Calculations on tetragonal PbVO2Se (P4/mmm) with GGA-PBE yield a volume of 16 Å³ per atom.
With GGA-PBE, we obtain for ZnGeN2 (P3m1) (+1.6% uniaxial strain along [11-20]) a volume of 12 Å³ per atom. Experiment gives unstrained ZnGeN2 (Pna21) a volume of 11.40 Å³/atom (diffraction).
With GGA-PBE, we obtain for L12 Pt3Fe (remark: not the ground state) a volume of 15 Å³ per atom. Experimentally, it has a volume of 14.42 Å³/atom (diffraction).
With rev-vdW-DF2, we obtain for monoclinic NiPS3 (C2/m) ((001) plane strained biaxially by +0.5%) a volume of 18 Å³ per atom.
With DFT-LDA, we obtain for zinc blende Sn0.5Ge0.5 a volume of 28 Å³ per atom.
Calculations on Ru2SnSeS2 (Pc) (+2% uniaxial strain along [010]) with GGA-PBEsol yield a volume of 18 Å³ per atom.
Calculations on wurtzite ZnS (initial structure: wurtzite) with Stillinger-Weber (force field) yield a volume of 20 Å³ per atom. As measured, it has a volume of 19.81 Å³/atom (diffraction).
With MACE-MPA-0 (machine-learned potential), we obtain for orthorhombic MgSiP2 (Pna21) a volume of 21 Å³ per atom. Experimentally, MgSiP2 (I-42d) has a volume of 20.65 Å³/atom (diffraction).
With PET-OMAD-S (machine-learned potential), we obtain for trigonal GaAlAsSb (P3m1) a volume of 26 Å³ per atom.
Calculations on trigonal LiCaGaAs2 (P3m1) ((0001) plane strained biaxially by -3.6%) with r2SCAN meta-GGA yield a volume of 20 Å³ per atom.
With MACE-MPA-0 (machine-learned potential), we obtain for monoclinic Zr3Si2O10 (C2/m) a volume of 12 Å³ per atom.
Calculations on rhombohedral MgCoTi2O6 (R3) with GGA-PBE yield a volume of 10 Å³ per atom.
Calculations on cubic Y4Sb2Te3 (P-43m) with DFT-LDA yield a volume of 37 Å³ per atom.
With GGA-PBEsol, we obtain for triclinic SrV2P4O14 (P-1) ([010] axis strained uniaxially by +1.5%) a volume of 12 Å³ per atom.
With AM05, we obtain for Pd a volume of 14 Å³ per atom. In the lab, Pd (Fm-3m) shows a volume of 14.71 Å³/atom (diffraction).
With EAM (force field), we obtain for L10 NiFe a volume of 11 Å³ per atom. Measurements on it find a volume of 11.49 Å³/atom (diffraction).